1. tantalum molybdenum carbide (TaMoC2) in P-6m2, #187: SevenNet-l3i5 (machine-learned potential) shear modulus (Hill average) 154.0 GPa, Young's modulus (Hill average) 390.4 GPa, elastic constant C11 471.4 GPa, elastic constant C12 190.9 GPa, elastic constant C13 140.8 GPa, elastic constant C33 643.8 GPa
2. scandium indium gallium oxide (ScInGa2O6) in R3, #146: SevenNet-0 (machine-learned potential) shear modulus (Hill average) 67.65 GPa, Young's modulus (Hill average) 180.4 GPa, elastic constant C11 300.6 GPa, elastic constant C12 155.9 GPa, elastic constant C13 119.7 GPa, elastic constant C33 245.6 GPa
3. MoSiC2 in P-4m2, #115: PET-OMAD-S (machine-learned potential) shear modulus (Hill average) 50.41 GPa, Young's modulus (Hill average) 140.3 GPa, elastic constant C11 282.4 GPa, elastic constant C12 143.3 GPa, elastic constant C13 194.0 GPa, elastic constant C33 340.5 GPa
4. Na3Ag2Cl5 in Immm: PET-OMat-S (machine-learned potential) shear modulus (Hill average) 11.61 GPa, Young's modulus (Hill average) 30.84 GPa
5. ordered Ta0.25Nb0.75P in C2, #5: PBE shear modulus (Hill average) 116.7 GPa, Young's modulus (Hill average) 291.1 GPa, highest zone-centre vibration of the computed cell 398.6 cm⁻¹, energy of mixing from NbP and TaP in the I41md structure -1.214 meV/atom, Poisson's ratio (Hill average) 0.248, longitudinal speed of sound in a polycrystal 6.773 km/s
6. BiSbSTe2 in Pm, #6: PET-OMat-S (machine-learned potential) shear modulus (Hill average) 9.89 GPa, Young's modulus (Hill average) 23.75 GPa, Poisson's ratio (Hill average) 0.201, longitudinal speed of sound in a polycrystal 2.099 km/s, transverse speed of sound in a polycrystal 1.284 km/s, elastic Debye temperature 130.0 K
7. CdMgSSe in Pmm2: PET-OMat-S (machine-learned potential) shear modulus (Hill average) 16.68 GPa, Young's modulus (Hill average) 44.94 GPa, Poisson's ratio (Hill average) 0.347, longitudinal speed of sound in a polycrystal 4.273 km/s, transverse speed of sound in a polycrystal 2.070 km/s, elastic Debye temperature 232.6 K
8. alpha-Al2O3 in R-3c: PBEsol shear modulus (Hill average) 153.2 GPa, Young's modulus (Hill average) 379.5 GPa, elastic constant C11 466.5 GPa, elastic constant C12 156.2 GPa, elastic constant C13 117.1 GPa, elastic constant C33 466.0 GPa; vs experiment: shear modulus 165.3 GPa, Young's modulus 380 GPa (α), C11 497.35 GPa (trigonal, single crystal, 300 K), C12 164 GPa (corundum, single crystal, 293 K, ultrasonic), C13 110.9 GPa (single crystal, 300 K), C33 498.1 GPa (sapphire, single crystal, 293 K, synthetic, ultrasonic)
9. ordered GaTe0.25Se0.75 in P3m1, #156: PBE+D3(BJ) shear modulus (Hill average) 18.38 GPa, Young's modulus (Hill average) 45.84 GPa, elastic constant C11 85.93 GPa, elastic constant C12 22.30 GPa
10. Ga2ScN3 in Cm: MACE-MPA-0 (machine-learned potential) shear modulus (Hill average) 61.01 GPa, Young's modulus (Hill average) 158.3 GPa, highest zone-centre vibration of the computed cell 645.4 cm⁻¹, Poisson's ratio (Hill average) 0.297, longitudinal speed of sound in a polycrystal 6.504 km/s, transverse speed of sound in a polycrystal 3.494 km/s
11. Cd2Mg5Zn3Te10 in Pm: SevenNet-l3i5 (machine-learned potential) shear modulus (Hill average) 13.74 GPa, Young's modulus (Hill average) 36.55 GPa, highest zone-centre vibration of the computed cell 241.1 cm⁻¹, energy of mixing from CdZn4Te5 and CdMg4Te5 in the R3m structure 4.767 meV/atom
12. ordered CdS0.5Se0.5 in P3m1, #156: PET-OMat-S+D3(BJ) (machine-learned potential) shear modulus (Hill average) 14.56 GPa, Young's modulus (Hill average) 40.04 GPa, elastic constant C11 73.43 GPa, elastic constant C12 46.51 GPa, elastic constant C13 39.13 GPa, elastic constant C33 84.35 GPa
13. W2MoS5Se in Cm, #8: PET-MAD-S 1.6+D3(BJ) (machine-learned potential) shear modulus (Hill average) 39.06 GPa, Young's modulus (Hill average) 95.57 GPa
14. strontium calcium iridium oxide (SrCaIr3O8) in R3m, #160: SevenNet-0 (machine-learned potential) shear modulus (Hill average) 26.73 GPa, Young's modulus (Hill average) 73.63 GPa, highest zone-centre vibration of the computed cell 527.8 cm⁻¹, energy of mixing from Ca2Ir3O8 and Sr2Ir3O8 in the R-3m structure 3.304 meV/atom
15. Hf2SnGeO8 in Immm, #71: MACE-MPA-0 (machine-learned potential) shear modulus (Hill average) 93.56 GPa, Young's modulus (Hill average) 240.1 GPa, highest zone-centre vibration of the computed cell 751.1 cm⁻¹, energy of mixing from HfGeO4 and HfSnO4 in the Cmmm structure 7.023 meV/atom, Poisson's ratio (Hill average) 0.283, longitudinal speed of sound in a polycrystal 6.283 km/s
16. TiMoN2 in P-6m2: PET-OMAD-S (machine-learned potential) shear modulus (Hill average) 159.7 GPa, Young's modulus (Hill average) 406.0 GPa, elastic constant C11 505.8 GPa, elastic constant C12 194.1 GPa, elastic constant C13 183.1 GPa, elastic constant C33 528.8 GPa
17. IrNiGeSi in Pmm2: MACE-MPA-0 (machine-learned potential) shear modulus (Hill average) 37.72 GPa, Young's modulus (Hill average) 104.3 GPa, Poisson's ratio (Hill average) 0.382, longitudinal speed of sound in a polycrystal 4.281 km/s, transverse speed of sound in a polycrystal 1.870 km/s, elastic Debye temperature 263.8 K
18. Mn2CoPtNi12 intermetallic in I4/mmm, #139: MACE-MPA-0 (machine-learned potential) shear modulus (Hill average) 94.08 GPa, Young's modulus (Hill average) 243.5 GPa, highest zone-centre vibration of the computed cell 263.8 cm⁻¹, energy of mixing from MnCoNi6 and MnPtNi6 in the P4/mmm structure 4.997 meV/atom
19. FeCo2Pt intermetallic in Pmmm, #47: MACE-MPA-0 (machine-learned potential) shear modulus (Hill average) 73.63 GPa, Young's modulus (Hill average) 195.6 GPa, Poisson's ratio (Hill average) 0.328, longitudinal speed of sound in a polycrystal 4.864 km/s, transverse speed of sound in a polycrystal 2.461 km/s, elastic Debye temperature 353.1 K
20. platinum palladium nickel germanide (PtPd2NiGe4) in Pm, #6: PET-OMat-S (machine-learned potential) shear modulus (Hill average) 44.51 GPa, Young's modulus (Hill average) 119.4 GPa
21. W3PdGe2Si3 in Fmm2, #42: PET-MAD-S 1.6 (machine-learned potential) shear modulus (Hill average) 93.43 GPa, Young's modulus (Hill average) 242.5 GPa, highest zone-centre vibration of the computed cell 312.2 cm⁻¹
22. indium gallium aluminum phosphide (In2GaAlP4) in Cm, #8: GFN1-xTB (tight binding) shear modulus (Hill average) 31.96 GPa, Young's modulus (Hill average) 83.44 GPa, Poisson's ratio (Hill average) 0.305, Vickers hardness (empirical estimate) 4.826 GPa, longitudinal speed of sound in a polycrystal 5.389 km/s, transverse speed of sound in a polycrystal 2.853 km/s
23. In3GaN4 in Pm: PET-MAD-S 1.6 (machine-learned potential) shear modulus (Hill average) 64.29 GPa, Young's modulus (Hill average) 168.6 GPa, Poisson's ratio (Hill average) 0.311, Vickers hardness (empirical estimate) 9.707 GPa, longitudinal speed of sound in a polycrystal 5.892 km/s, transverse speed of sound in a polycrystal 3.084 km/s
24. ordered TaAs0.5P0.5 in P-6m2, #187: SevenNet-l3i5 (machine-learned potential) shear modulus (Hill average) 92.41 GPa, Young's modulus (Hill average) 229.6 GPa, elastic constant C11 209.5 GPa, elastic constant C12 77.53 GPa, elastic constant C13 122.2 GPa, elastic constant C33 338.4 GPa
25. SnGeSi8C10 in Pm, #6: PET-MAD-S 1.6 (machine-learned potential) shear modulus (Hill average) 159.4 GPa, Young's modulus (Hill average) 377.2 GPa, highest zone-centre vibration of the computed cell 916.7 cm⁻¹, energy of mixing from SnSi4C5 and GeSi4C5 in the R3m structure 2.098 meV/atom
26. CoZnTe2 in R3m: MACE-MPA-0 (machine-learned potential) shear modulus (Hill average) 17.04 GPa, Young's modulus (Hill average) 44.94 GPa, elastic constant C11 67.40 GPa, elastic constant C12 32.02 GPa, elastic constant C13 23.73 GPa, elastic constant C33 78.45 GPa
27. Cd2HgSeTe2 in P3m1, #156: PET-OMat-S (machine-learned potential) shear modulus (Hill average) 14.62 GPa, Young's modulus (Hill average) 38.71 GPa, elastic constant C11 60.26 GPa, elastic constant C12 26.72 GPa, elastic constant C13 23.29 GPa, elastic constant C33 62.68 GPa
28. Ni2Cu3 intermetallic in Immm, #71: PET-OMat-S (machine-learned potential) shear modulus (Hill average) 68.97 GPa, Young's modulus (Hill average) 181.9 GPa
29. InGaAl2As2Sb2 in Pm, #6: PET-OMat-S+D3(BJ) (machine-learned potential) shear modulus (Hill average) 27.05 GPa, Young's modulus (Hill average) 69.45 GPa, highest zone-centre vibration of the computed cell 348.0 cm⁻¹, energy of mixing from InAlAsSb and GaAlAsSb in the Pm structure 30.55 meV/atom, Poisson's ratio (Hill average) 0.283, Vickers hardness (empirical estimate) 4.085 GPa
30. LiNiO6I in P312, #149: PBE shear modulus (Hill average) 28.95 GPa, Young's modulus (Hill average) 75.67 GPa, elastic constant C11 219.4 GPa, elastic constant C12 76.26 GPa, elastic constant C13 12.85 GPa
31. Si4Sn3Ge in Pm: GFN1-xTB (tight binding) shear modulus (Hill average) 21.29 GPa, Young's modulus (Hill average) 57.75 GPa, highest zone-centre vibration of the computed cell 491.5 cm⁻¹, energy of mixing from SiGe and SiSn in the Pm structure -73.18 meV/atom
32. ferroelectric lithium tantalate in R3c, #161: r2SCAN shear modulus (Hill average) 92.97 GPa, Young's modulus (Hill average) 226.5 GPa, elastic constant C11 241.7 GPa, elastic constant C12 53.46 GPa, elastic constant C13 85.03 GPa, elastic constant C33 285.3 GPa; vs experiment: shear modulus 92.02 GPa (trigonal, 298 K, Hill average of single-crystal elastic constants), Young's modulus 200 GPa (approximate value), C11 233 GPa (298 K), C12 47 GPa (single crystal, 298 K, constant field), C13 80 GPa (single crystal, 298 K, constant field), C33 275 GPa (single crystal, 298 K, constant field)